When Sc2Os (I4/mmm, #139) is calculated with DFT (r2SCAN), the magnetic moment is 0.00 Bohr magnetons per atom.
We ran r²SCAN+rVV10 on CsPaS3 (Pnma, #62) and found that its magnetic moment is 0.00 Bohr magnetons per atom.
We ran DFT (r2SCAN) on MnCo3B2 (Fmm2, #42) and found that its magnetic moment is 1.10 Bohr magnetons per atom.
We ran DFT (r2SCAN) on Ga2P3H3 (Cc) and found that its enthalpy of formation is -0.21 eV per atom.
When potassium borofluoride (P3121, #152) is calculated with DFT (r2SCAN), the atomic volume is 15.2 Å^3/atom. Experiment gives KBF4 (Pnma) a volume of 11.61 Å³/atom (diffraction).
When Na3Tm5Ag2Te10 (C2/m) is calculated with HSEsol, the atomic volume is 28.8 Å^3/atom.
We ran DFT (r2SCAN) on Ce3ThO8 (Cmmm) and found that its atomic volume is 13.7 Å^3/atom.
When TlWCl5 (C2/m) is calculated with DFT (r2SCAN), the maximum magnetic moment on an individual atom is 1.11 Bohr magnetons, the net magnetization is 0.00 T and the ferromagnetic stabilization energy relative to the lowest competing magnetic order is -70 meV per magnetic atom.
When LiAgF4 (C2/c) is calculated with DFT (r2SCAN), the atomic volume is 12.0 Å^3/atom.
When BaMgCo2O6 (P-1, #2) is calculated with DFT (r2SCAN), the calculated energy gap is 0.41 eV.
When GdPtSn (F-43m, #216) is calculated with DFT (r2SCAN), the magnetic moment is 2.57 Bohr magnetons per atom.
We ran DFT-PBE on KCuO (I4/mmm, #139) and found that its enthalpy of formation is -0.98 eV per atom.
We ran DFT (r2SCAN) on Cs2CoF5 (Fmm2, #42) and found that its atomic volume is 23.8 Å^3/atom.
We ran hybrid DFT (HSE06) on Na2Mg3Cl8 (R-3m, #166) and found that its calculated direct gap E_g^dir is 6.64 eV.
When ScCoGa (Pnma, #62) is calculated with DFT-PBE, the magnetic moment is 0.00 Bohr magnetons per atom.
When manganous sulfite (R-3, #148) is calculated with r²SCAN+U, the magnetic moment is 0.00 Bohr magnetons per atom.
We ran DFT (r2SCAN) on LuCoGa5 (P4/mmm, #123) and found that its K_0 is 101 GPa.
When ScReOs2B2 (P-62m, #189) is calculated with DFT (r2SCAN), the K_0 is 306 GPa.
When Pb2HgWO6 (R3) is calculated with DFT (r2SCAN), the enthalpy of formation is -1.53 eV per atom.
When Sr2Sb2O2S3 (P-1, #2) is calculated with DFT (r2SCAN), the magnetic moment is 0.00 Bohr magnetons per atom.
When tongbaite (trichromium dicarbide) is calculated with DFT (r2SCAN), the elastic shear modulus is 166 GPa and the elastic modulus (E) is 401 GPa. In experiments on it, the shear modulus is 182 GPa (polycrystal, ultrasonic interferometry) and the Young's modulus is 373 GPa (orthorhombic, ceramic).
We ran DFT (r2SCAN) on NaFeO2 (Fd-3m) and found that its enthalpy of formation is -1.40 eV per atom. Measurements on NaFeO2 (orthorhombic, Pna21) find a formation enthalpy of -698.3 kJ/mol (298 K).
We ran HSE06+D3 on Hg5S3 (C2, #5) and found that its calculated energy gap is 0.87 eV.
We ran r²SCAN+rVV10 on uranyl dichloride (I4/mmm, #139) and found that its enthalpy of formation is -2.55 eV per atom. In experiments on UO2Cl2 (Pnma), the formation enthalpy is -1243.9 kJ/mol, or -2.5784 eV/atom (298.15 K).